First-principles data

InPS4 [I-4] was studied in vdW-DF3-opt2, where its lattice constant a equals 5.622 Å and its c equals 9.089 Å. Measurements on InPS4 (I-4) find a = 5.6, c = 9.02 Å (structure determination). hcp Er was studied in PBE, where its lattice constant a equals 3.583 Å and its c equals 5.558 Å. As measured, Er (P63/mmc) has a = 3.56, c = 5.595 Å (hexagonal). Within vdW-DF2, defect chalcopyrite HgIn2Se4 is found to have a lattice constant a of 6.162 Å and a c of 12.089 Å. As measured, HgIn2Se4 (I-4) has a = 5.764, c = 11.8 Å. Within PBE+D3, Ba4Ag3Ge20 [#223] is found to have a lattice constant a of 10.860 Å. Measurements on it find a = 10.84 Å (diffraction). Ag2VI3O11 [Pbca] was studied in r2SCAN0, where its lattice constant a equals 7.074 Å, its length of lattice vector b equals 34.971 Å and its c equals 7.866 Å. Within revTPSS, Pd2TiIn [Fm-3m] is found to have a lattice constant a of 6.362 Å. Experiment gives it a = 6.365 Å. Within r2SCAN+rVV10, tetragonal Nb5Ge3 is found to have a lattice constant a of 10.166 Å and a c of 5.122 Å. Experiment gives it a = 10.148, c = 5.152 Å (α, Mo5Si3 type). wolframite InTaO4 [#13] was studied in r2SCAN0, where its lattice constant a equals 4.816 Å, its length of lattice vector b equals 5.756 Å, its c equals 5.138 Å and its β equals 91.33 deg. Experiment gives it a = 4.826, b = 5.775, c = 5.155 Å (wolframite, powder XRD, on the paper's own axes). Within rVV10, CuAl2-type FeGe2 is found to have a lattice constant a of 5.969 Å and a c of 4.987 Å. Experimentally, FeGe2 (I4/mcm) has a = 5.9, c = 4.94 Å (tetragonal). CdCl2-type CoCl2 was studied in revPBE+D3 (remark: D3 may have made this false), where its lattice constant a equals 3.498 Å and its c equals 16.962 Å. When it is measured, a = 3.54 Å (CdCl2 type). Within r2SCAN+rVV10, A15 Nb3Sn [Pm-3n] is found to have a lattice constant a of 5.289 Å. In experiments on Nb3Sn (Pm-3n), a = 5.289 Å (beta-W type, polycrystal, X-ray diffraction). Within RPBE, Y3Ga5O12 [#230] is found to have a lattice constant a of 12.527 Å. Experimentally, it has a = 12.277 Å (cubic). B19 TiPd was studied in vdW-DF3-opt2, where its lattice constant a equals 4.555 Å, its length of lattice vector b equals 2.772 Å and its c equals 4.859 Å. Measurements on it find a = 4.55 Å (powder, X-ray diffraction, on the paper's own axes). Within PBEsol, layered LiCoO2 [#166] is found to have a lattice constant a of 2.817 Å and a c of 13.807 Å. In the lab, it shows a = 2.817, c = 14.045 Å (layered rhombohedral). pyrite-type OsS2 [#205] was studied in r2SCAN+rVV10, where its lattice constant a equals 5.625 Å. In the lab, OsS2 (Pa-3) shows a = 5.63 Å (C2 (pyrite type), diffraction). α-Ti3AlC2 was studied in MS2, where its lattice constant a equals 3.067 Å and its c equals 18.583 Å. When it is measured, a = 3.07, c = 18.58 Å (polycrystal). Na2CdGe2S6 [#9] was studied in PBE+D3, where its lattice constant a equals 7.205 Å, its length of lattice vector b equals 12.610 Å, its c equals 11.529 Å and its β equals 98.48 deg. Within revPBE, Yb2Ni12P7 [#174] is found to have a lattice constant a of 9.117 Å and a c of 3.684 Å. As measured, it has a = 9.051, c = 3.658 Å (diffraction). Pd3Si [Pnma] was studied in r2SCAN+D4, where its lattice constant a equals 5.802 Å, its length of lattice vector b equals 7.531 Å and its c equals 5.261 Å. Experimentally, Pd3Si (Pnma) has a = 5.735, b = 7.555, c = 5.26 Å (diffraction, on the paper's own axes). Within vdW-DF-cx, anatase TiO2 [I41/amd] is found to have a lattice constant a of 3.788 Å and a c of 9.500 Å. Experimentally, it has a = 3.785, c = 9.514 Å (diffraction). Within PBE+D3, AlB2-type HfB2 is found to have a lattice constant a of 3.122 Å and a c of 3.455 Å. Experiment gives it a = 3.141 Å (hexagonal). Within optB88-vdW, CsCl-type RuAl is found to have a lattice constant a of 3.002 Å. Measurements on it find a = 2.992 Å (diffraction). Within PBEsol, γ′-Fe4N is found to have a lattice constant a of 3.685 Å. As measured, it has a = 3.797 Å (γ' (cubic)). orthorhombic NdGaO3 was studied in r2SCAN, where its lattice constant a equals 5.527 Å, its length of lattice vector b equals 7.731 Å and its c equals 5.434 Å. When it is measured, a = 3.841 Å (perovskite, pseudocubic lattice parameter, on the paper's own axes).